## La2RhCd4Ge2 in I4/mmm
GGA-PBEsol results
formation energy from the elements: -0.41 eV per atom

## Nb3Cr5 in Im-3m
GGA-PBEsol results
formation energy from the elements: 0.10 eV per atom

## W3Ag2Ni in P4/mmm
PET-OMat-S (machine-learned potential) results
formation energy from the elements: 0.49 eV per atom

## Cs4Ca4AsPSb2 in Aem2
GGA-PBEsol results
formation energy from the elements: -0.84 eV per atom

## Cd3Pb2Se3TeS in Cm
DFT-LDA results
remark: doubtful: it includes the strain energy of another functional's geometry
formation energy from the elements: -0.37 eV per atom

## Sc3O in P6_322
WC results
remark: doubtful: it includes the strain energy of another functional's geometry
formation energy from the elements: -1.57 eV per atom

## potassium hexafluoroosmate(V) (KOsF6) in R-3
GGA-PBEsol results
formation energy from the elements: -2.16 eV per atom

## Ca2SnBiO6 in R3
r2SCAN meta-GGA results
formation energy from the elements: -2.22 eV per atom

## Pb3ZnSe3Te in Pm
MACE-MPA-0 (machine-learned potential) results
formation energy from the elements: -0.44 eV per atom

## niobium disulphide (NbS2) in P6_3/mmc
DFT-LDA results
remark: doubtful: it includes the strain energy of another functional's geometry
formation energy from the elements: -1.24 eV per atom
measured: NbS2 (phase not stated): formation enthalpy -356 kJ/mol (298.15 K)

## InMoIr2 in P4/mmm
LAK results
remark: doubtful: it includes the strain energy of another functional's geometry
formation energy from the elements: -0.25 eV per atom

## Sn5S6 in R-3m
MACE-MPA-0 (machine-learned potential) results
remark: doubtful: it includes the strain energy of another functional's geometry
formation energy from the elements: -0.36 eV per atom

## Nb3VSe8 in P-6m2
rVV10 results
formation energy from the elements: -0.76 eV per atom

## MgZn5Te6 in P3m1
GGA-PBEsol results
formation energy from the elements: -0.46 eV per atom

## Hf3Co2Ag3 in P-62m
GGA-PBEsol results
formation energy from the elements: -0.24 eV per atom

## Cr4AgZnS8 in F-43m
r2SCAN+rVV10 results
formation energy from the elements: -0.99 eV per atom

## Ga4Sb3As7 in R3
MS0 results
remark: doubtful: it includes the strain energy of another functional's geometry
formation energy from the elements: -0.03 eV per atom

## LaAu4Cd3 in P4/mmm
MS-B86bl results
remark: doubtful: it includes the strain energy of another functional's geometry
formation energy from the elements: -0.30 eV per atom

## MgY2Ag in I-4m2
r2SCAN meta-GGA results
formation energy from the elements: -0.10 eV per atom

## C8H7BrS2 in P-1
r2SCAN+D3(BJ) results
formation energy from the elements: -0.03 eV per atom

## TiNiPt2AlGa in Pmm2, Pmm2-type order, 0% pairs of dissimilar atoms
HSE06 hybrid DFT results
remark: doubtful: it includes the strain energy of another functional's geometry
formation energy from the elements: -0.76 eV per atom

## Ba2PbRu3O9 in R-3m
r2SCAN meta-GGA results
formation energy from the elements: -1.73 eV per atom

## InAuSn in I4/mmm
r2SCAN meta-GGA results
formation energy from the elements: -0.03 eV per atom

## Ca2PbO3 in P-3m1
SevenNet-0+D3(BJ) (machine-learned potential) results
formation energy from the elements: -2.41 eV per atom

## Pt2NiSn in P4/mmm
GGA-PBEsol results
formation energy from the elements: -0.38 eV per atom

## Ta3Mo5 in P4/mmm
r2SCAN meta-GGA results
formation energy from the elements: -0.19 eV per atom

## Sc3GaN2 in P6_3/mmc
r2SCAN meta-GGA results
formation energy from the elements: -1.67 eV per atom

## tantalum(IV) sulfide (TaS2) in Fmm2, initial structure Fmm2
rVV10 results
formation energy from the elements: -1.14 eV per atom
measured: TaS2 (P63/mmc): formation enthalpy -354 kJ/mol (powder, Kubaschewski's thermochemical tables)

## AlPSSe3 in P1
HSE06 hybrid DFT results
formation energy from the elements: -0.52 eV per atom

## Mn3CuPtNi7 in Pmmm
PET-OMat-S (machine-learned potential) results
formation energy from the elements: -0.15 eV per atom

## CoPd3Ni4 in I4/mmm
RPA@PBEsol results
remark: doubtful: it includes the strain energy of another functional's geometry
formation energy from the elements: -0.01 eV per atom

## BaLu2PdO5 in P4/mbm
r2SCAN meta-GGA results
formation energy from the elements: -2.96 eV per atom